{"formula": "Ga2SeS", "sg": "Pmn21", "xc": "mBJ", "calculated band gap [eV]": 2.20}
{"formula": "SrIrCd4", "sg": "Pmma", "case": "+3% biaxial strain in the (001) plane, other dimensions held", "xc": "DFT-PBEsol", "calculated band gap [eV]": 0.00}
{"formula": "TaNbSe2S2I4", "case": "sheet, uniaxial strain of +3% in the sheet plane, transverse to the shortest primitive vector", "xc": "HSE06@PBE", "calculated band gap [eV]": 2.19}
{"formula": "CsPbCl2Br perovskite", "sg": "P4/mmm", "case": "-3% strain along [100], no Poisson relaxation", "experiment": "unstrained CsPbCl2Br (alloy, Pnma): band gap 2.88 eV", "xc": "DFT (LDA)", "calculated band gap [eV]": 1.25}
{"formula": "HfSn3S8", "sg": "P2/m", "case": "same cell size and shape as HfSn3Se8", "xc": "vdW-DF", "remark": "doubtful: the gap is so narrow that the bands may be crossed or inverted", "calculated band gap [eV]": 0.12}
{"formula": "scheelite sodium perrhenate", "case": "same cell size and shape as AgReO4", "xc": "DFT-r2SCAN", "calculated band gap [eV]": 4.09}
{"formula": "MgZn2O3", "sg": "Cmc21", "experiment": "MgZn2O3 (alloy, P63mc): band gap 3.99 eV (film, optical transmission)", "xc": "GLLB-SC", "calculated band gap [eV]": 3.27}
{"formula": "potassium selenide", "sg": "Fm-3m", "case": "same cell size and shape as K2Te", "xc": "GW (G0W0@PBEsol)", "calculated band gap [eV]": 3.09}
{"formula": "InAl5P2As4", "sg": "Pmm2", "case": "biaxially strained by -1.2% in the (010) plane", "xc": "HSE06@PBE", "calculated band gap [eV]": 1.80}
{"formula": "Ba2CaWS6", "sg": "I4/m", "xc": "HSE06@PBE", "calculated band gap [eV]": 1.23}
{"formula": "Tl3PBr6", "sg": "Fm-3m", "case": "0.5 GPa", "xc": "PBE0@PBE", "calculated band gap [eV]": 1.60}
{"formula": "MoWS4", "sg": "P-6m2", "experiment": "MoWS4 (alloy, P63/mmc): band gap 1.4 eV (photoluminescence at ambient conditions)", "xc": "DFT (LDA)", "calculated band gap [eV]": 0.74}
{"formula": "Ta2VC3", "sg": "Immm", "case": "biaxially strained by +2.4% in the (100) plane", "xc": "DFT-PBE", "calculated band gap [eV]": 0.00}
{"formula": "3C-silicon carbide", "case": "+1% (111) biaxial strain, out-of-plane dimension fixed", "experiment": "unstrained SiC (3C, F-43m): band gap 2.4 eV (300 K)", "xc": "HSE06@PBE", "calculated band gap [eV]": 2.22}
{"formula": "BaSr2Zr3O9", "sg": "P4/mmm", "xc": "r²SCAN+rVV10", "calculated band gap [eV]": 3.78}
{"formula": "In2AlP2As", "sg": "P3m1", "case": "2 GPa", "xc": "PBE+D4", "calculated band gap [eV]": 1.15}
{"formula": "O1-nickel dioxide", "sg": "P-3m1", "case": "biaxially strained by -1.5% in the (0001) plane", "xc": "GW (G0W0@PBE)", "calculated band gap [eV]": 1.62}
{"formula": "bismuth oxyselenide", "sg": "I4/mmm", "case": "+1.6% (001) biaxial strain, out-of-plane dimension fixed", "xc": "GLLB-SC", "calculated band gap [eV]": 1.46}
{"formula": "Rb2LiInCl6", "sg": "P4/mmm", "case": "same cell size and shape as Cs2LiInCl6", "xc": "DFT-PBEsol", "calculated band gap [eV]": 1.21}
{"formula": "Hg2TeS", "sg": "R-3m", "xc": "DFT-r2SCAN", "calculated band gap [eV]": 0.00}
{"formula": "Na3AsS4", "sg": "I-43m", "case": "on the lattice of Na3PS4", "xc": "DFT-PBEsol", "calculated band gap [eV]": 1.34}
{"formula": "MgZnO2", "sg": "P-3m1", "case": "+2.4% [11-20] uniaxial strain", "experiment": "Mg0.5Zn0.5O (alloy): band gap 4.5 eV (film)", "xc": "r²SCAN+D3(BJ)-ATM", "calculated band gap [eV]": 2.56}
{"formula": "Pb7GeO8", "sg": "Cm", "xc": "DFT (LDA)", "calculated band gap [eV]": 1.08}
{"formula": "La2Al3Sn", "sg": "Pmm2", "xc": "DFT-PBEsol", "calculated band gap [eV]": 0.00}